DFT results

PET-OMat-S (machine-learned potential) run on MnAlSi (manganese aluminum silicide) [P4/nmm] finished: C44 = 67.78 GPa, polycrystalline Poisson's ratio ν (Hill average) = 0.294, polycrystalline longitudinal elastic wave velocity v_l = 7.284 km/s, polycrystalline shear wave velocity = 3.934 km/s, Debye temperature from elastic constants = 543.2 K
PET-OMat-S (machine-learned potential) run on UNi5Si3 [P4/mmm] finished: C44 = 105.0 GPa, polycrystalline Poisson's ratio ν (Hill average) = 0.325, polycrystalline longitudinal elastic wave velocity v_l = 5.425 km/s, polycrystalline shear wave velocity = 2.761 km/s, Debye temperature from elastic constants = 391.4 K
GFN1-xTB (tight binding) run on As2 Ga3 P1 [P3̄m1], keeping the In₃PAs₂ lattice finished: C44 = 31.13 GPa, polycrystalline Poisson's ratio ν (Hill average) = 0.320, polycrystalline longitudinal elastic wave velocity v_l = 4.349 km/s, polycrystalline shear wave velocity = 2.238 km/s, Debye temperature from elastic constants = 277.2 K
MACE-MPA-0 (machine-learned potential) run on Ir2Co4PtGeSi4 [I4mm] finished: C44 = 43.77 GPa, polycrystalline Poisson's ratio ν (Hill average) = 0.374, polycrystalline longitudinal elastic wave velocity v_l = 5.085 km/s, polycrystalline shear wave velocity = 2.280 km/s, Debye temperature from elastic constants = 333.1 K
PET-OMat-S (machine-learned potential) run on Au3 Si1 Te4 [I4̄2m] finished: C44 = 21.36 GPa, polycrystalline Poisson's ratio ν (Hill average) = 0.366, polycrystalline longitudinal elastic wave velocity v_l = 3.050 km/s, polycrystalline shear wave velocity = 1.401 km/s, Debye temperature from elastic constants = 150.7 K
MACE-MPA-0+D3(BJ) (machine-learned potential) run on MgSc2SnO6 [P-3m1] finished: C44 = 28.42 GPa, polycrystalline Poisson's ratio ν (Hill average) = 0.323
r2SCAN meta-GGA run on CrPtGa intermetallic [P3m1] (remark: doubtful: the cell is unstable against strain in DFT) finished: C44 = 19.57 GPa, polycrystalline Poisson's ratio ν (Hill average) = 0.396, polycrystalline longitudinal elastic wave velocity v_l = 4.079 km/s, polycrystalline shear wave velocity = 1.691 km/s, Debye temperature from elastic constants = 230.9 K
PET-MAD-S 1.6 (machine-learned potential) run on chalcopyrite CdGeAs2 [I-42d] finished: C44 = 38.99 GPa, polycrystalline Poisson's ratio ν (Hill average) = 0.292, polycrystalline longitudinal elastic wave velocity v_l = 4.284 km/s, polycrystalline shear wave velocity = 2.321 km/s, Debye temperature from elastic constants = 262.8 K; vs measured: C44 = 42.1 GPa (chalcopyrite, single crystal, 290 K, ultrasonic wave velocity), Poisson's ratio = 0.315, longitudinal speed of sound = 3.78 km/s, Debye temperature = 241 K (chalcopyrite, calorimetric, 0 K value, low-temperature specific heat)